We ran revTPSS on HfCo5 [Cmmm] and found that its average DOS within approximately ±0.2 eV of the Fermi level is 0.811 states/eV per atom, its spin polarisation near the Fermi level is -49.00 % and its maximum spin magnetic moment on a single atom is 1.493 μ_B.
We ran HISS on orthorhombic Ru1 Ti5 [Cmmm] and found that its calculated electronic band gap is 0.00 eV.
When tetragonal Cd1 F4 In2 [I4/mmm] (+3.6% biaxial strain in the (001) plane) is calculated with optB88-vdW, the mean atomic volume is 18.0 Å^3/atom.
We ran HSE03+SOC on ScMo5 [Cmmm] and found that its mean atomic volume is 16.0 Å^3/atom.
When orthorhombic Mo2 Ti1 [Cmcm] is calculated with PBEsol, the lowest q = 0 optical phonon frequency ν_opt (minus sign if imaginary) is 152.8 cm^-1.
When tetragonal Ag1 Ta8 [I4/mmm] is calculated with PBEsol, the mean atomic volume is 17.6 Å^3/atom.
When tetragonal N1 Ni1 Si1 Sr1 [P4/nmm] is calculated with r2SCAN, the ΔEf is -0.91 eV/atom.
We ran PBEsol on orthorhombic Au1 Cu4 In2 Sn1 [Pmm2] (remark: doubtful: the cell and its end members may not have kept one structure) and found that its energy of mixing ΔE_mix (reference states: AuCu4Sn3 and AuCu4In3, both in space group Pmm2) is -5.916 meV atom⁻¹.
When φ-AgIn2 (-4.5% biaxial strain in the (110) plane) is calculated with PBEsol, the mean atomic volume is 20.9 Å^3/atom. Measurements on unstrained AgIn2 (I4/mcm) find a volume of 22.17 Å³/atom (diffraction).
When tetragonal In1 Lu2 O1 Sc1 [P4/mmm] is calculated with r2SCAN+rVV10, the mean atomic volume is 18.9 Å^3/atom.
When monoclinic In1 K2 O4 Tl1 [P2/m] is calculated with TASK (remark: doubtful), the mh* (harmonic average over directions) is 1.496 m_0.
When tetragonal Cs2 H4 Mg1 [I4/mmm] is calculated with LDA, the total (electronic + ionic) dielectric constant is 8.6.
We ran PBEsol on tetragonal Ag1 Y5 [P4/mmm] and found that its stiffness matrix element C33 is 65.75 GPa, its stiffness matrix element C44 is 36.43 GPa, its direction-averaged Drude plasma frequency is 3.340 eV, its intraband plasma energy for polarisation parallel to the basal plane is 3.798 eV, its direction-averaged ρλ is 14.66 10⁻¹⁶ Ω m² and its in-plane ρλ product is 11.43 10⁻¹⁶ Ω m².
When TiSi2C3 [P3m1] is calculated with rSCAN, the calculated electronic band gap is 1.48 eV.
We ran r2SCAN on V7Re [I4/mmm] and found that its volumetric mass density is 8.431 g/cm³, its average distance from each atom to its closest neighbor is 2.570 angstrom, its lattice parameter a is 4.232 angstrom, its c is 11.94 angstrom and its mean bond length between the Re site and its 8 nearest neighbours is 2.589 angstrom.
We ran HSE06 on Cd4Te3O [P-43m] (remark: doubtful) and found that its calculated electronic band gap is 0.36 eV.
We ran BEEF-vdW on rhombohedral bismuth (+3% uniaxial strain along [1-100]) and found that its average DOS within approximately ±0.2 eV of the Fermi level is 0.112 states/eV per atom, its strain energy Es is 4.055 meV atom⁻¹ and its uniaxial stress (tension positive) is 0.856 GPa.
When cubic Fe1 Sc1 [Pm-3m] is calculated with PBEsol, the mean atomic volume is 14.7 Å^3/atom.
We ran SevenNet-0 (machine-learned potential) on Ta3Co2Rh3 [Cmmm] and found that its ΔEf is -0.36 eV/atom.
We ran PBEsol on tetragonal Na6 S2 Se1 [I4/mmm] and found that its electron band mass is 0.26 m_0.
When ScAl3N4 [P3m1] (-3% biaxial strain in the (0001) plane) is calculated with r2SCAN, the mean atomic volume is 10.9 Å^3/atom.
We ran r2SCAN on Ce2O2S [P-3m1] and found that its ΔEf is -3.39 eV/atom. Experimentally, it has a formation enthalpy of -430 kcal/mol (298 K).
When tetragonal Cu2 Ga1 Mg1 [P4/mmm] (+3.6% shear strain between [100] and [001]) is calculated with HSE06, the lowest q = 0 optical phonon frequency ν_opt (minus sign if imaginary) is 76.12 cm^-1.
When monoclinic Ga4 O12 Sb3 Sc1 [P2] is calculated with r2SCAN (remark: doubtful), the mh* (harmonic average over directions) is 1.274 m_0.